First-principles data

Task: estimate the r²SCAN result for a (01-12)-oriented Chevrel-phase lead molybdenum sulfide surface.
Answer: surface energy γ 0.51 J/m2

Task: estimate the r²SCAN result for a (100)-oriented Mn₂Te₄Zn surface (Fd-3m, No. 227).
Answer: surface energy γ 0.33 J/m2

Q: What does phonons at Γ and the response to a field (r²SCAN) give for O₄PbZr (P2/c, No. 13) (temperature: 900, bands: hse06, carriers: electrons, doping: 19)?
A: The low-frequency dielectric constant used as input to AMSET is 22.0 and the effective polar optical phonon energy is 68 meV.

Task: estimate the r²SCAN+rVV10 result for zirconium phosphate sulfate (Pc, No. 7).
Answer: magnetization M 0.00 μ_B/atom

Task: estimate the HSE06 result for Sr6La2Al5Ta3O24 (R-3m).
Answer: calculated Eg (with SOC) 5.02 eV, crystal density 6.71 g/cm³ and energy relative to the most stable decomposition products 10 meV per atom

Task: estimate the r²SCAN result for HgPPt₅ (P4/mmm, No. 123).
Answer: principal plasma energy ratio ħω_p,mid/ħω_p,max 1, solar absorptance of a flat surface 37 %, light transmittance τv of a layer of thickness 10 nm under daylight illumination 17 %, plasmonic FOM (−Re ε/Im ε) at 633 nm 0.11, R(633 nm) 62 % and difference in %R between polarizations (λ = 633 nm) 5 points

Q: What does r²SCAN give for Ca₃GaN₃ (P2₁/c, No. 14)?
A: The calculated lowest direct bandgap is 2.23 eV.

Task: estimate the phonons at Γ and the response to a field (r²SCAN) result for As₂BaIn₂ (P2/m, No. 10) (temperature: 300, bands: hse06, carriers: electrons, doping: 18).
Answer: low-frequency dielectric constant used as input to AMSET 19.7 and effective polar optical phonon energy 19 meV

Task: estimate the r²SCAN result for OSn₂Ti₆ (I4/mmm, No. 139).
Answer: shear modulus 55 GPa and Young's modulus E 145 GPa

Q: What does r²SCAN+U give for TiV15O24 (P1)?
A: The formation energy is -2.56 eV per atom.

Q: What does r²SCAN+rVV10 give for Ag₂F₈Sn (C2/m, No. 12)?
A: The formation energy is -1.93 eV per atom.

Task: estimate the r²SCAN result for Ca₅N₅Nb (Pbcm, No. 57).
Answer: magnetization M 0.00 μ_B/atom

Q: What does r²SCAN+U give for BaCo₂O₈P₂ (P-3, No. 147)?
A: The formation energy is -2.44 eV per atom.

Q: What does r²SCAN give for the (121) surface of ZrMnIr (Imma)?
A: The work function Φ is 4.00 eV.

Q: What does HSE06 give for Mg₂N₂Zn (I4/mmm, No. 139)?
A: The maximum directional lattice thermal conductivity κ_lat at T = 300 K (BTE with HSE06 force constants) is 19.04 W/(m·K).

Q: What does r²SCAN give for Ag2SnTe2Se (Cmc21)?
A: The magnetization M is 0.00 μ_B/atom.

Task: estimate the r²SCAN result for Al₅As₃Se₃ (Pmm2, No. 25).
Answer: calculated lowest direct bandgap 1.66 eV

Q: What does HSE06 give for beta-tin(II) sulfide?
A: The calculated lowest direct bandgap is 1.11 eV.
When SnS (orthorhombic puckered-layer (Pmcn), Pnma) is measured, the smallest direct gap is 1.28 eV (300 K, polarized reflection/transmission).

Q: What does r²SCAN give for a (001)-oriented InO₄RaY surface (Pca2₁, No. 29) (remark: may be polar)?
A: The surface energy γ is 1.19 J/m2.

Task: estimate the two-component LDA result for antiperovskite Co3SnC (Pm-3m) (vacancy: C).
Answer: integrated e⁺ probability for r ≤ 2 Å around V_C 48 %

Q: What does r²SCANh give for Zn2GaO2N (Cmc21)?
A: The calculated lowest direct bandgap is 2.19 eV, the crystal density is 5.89 g/cm³ and the energy relative to the most stable decomposition products is 5 meV per atom.

Q: What does G0W0 with spin-orbit coupling give for BO₃SbSr₃ (P6₃/mmc, No. 194)?
A: The calculated energy gap is 3.58 eV.

Task: estimate the Boltzmann equation in r²SCAN+rVV10 result for Al₂CaSe₄ (Cccm, No. 66).
Answer: fraction of the phonon thermal conductivity carried by interband tunneling at 300 K (r2SCAN BTE) 7.28 %, κL anisotropy (max/min) at 300 K from the r²SCAN phonon BTE 2.63, lattice thermal conductivity along the least conductive direction at 300 K (BTE, r2SCAN) 1.51 W/(m·K), mean relative phonon linewidth at 300 K (BTE, r2SCAN) 1.88 % and average lattice thermal conductivity at 300 K (r2SCAN+rVV10) 2.34 W/(m·K)

Task: estimate the r²SCAN result for Cu₂GaY₃ (Cmcm, No. 63).
Answer: formation energy -0.38 eV per atom